Crystal; Space group; Method; Volume [Å³/atom]; experimental value
CaCu2Se2; P-3m1; r2SCAN; 19.5; -
Pr2IrCu; P21/m; PBEsol; 23.3; -
RbLa2ThSb2Te2; R-3m; r²SCAN+rVV10; 36.5; -
Ca2Al2Ge2Te; P3m1; r2SCAN; 24.6; -
CsPd2Se2; I4/mmm; r2SCAN; 26.1; -
Pr6Pt4Sn3; I4/mcm; r2SCAN; 27.0; -
ordered GaSe0.25S0.75; P63/mmc; r2SCAN; 23.6; -
HfRh2Pt6; P-31m; r2SCAN; 15.4; -
Nd6Mg23Si; Fm-3m; r2SCAN; 25.4; -
calcium sulphide; P63/mmc; r2SCAN; 23.1; CaS (Fm-3m): volume = 23.03 Å³/atom (diffraction)
Sr2Si5N8; Pmn21; r2SCAN; 12.1; -
AsSeBr; P21/c; r²SCAN+rVV10; 29.4; -
CaGeSiO5; P212121; r2SCAN; 11.1; -
NbW10Mo3As; P4/nmm; r2SCAN; 16.0; -
Li2CaBr4; C2/m; r2SCAN; 26.7; -
Co35BO35N; Pm; r²SCAN+U; 11.7; -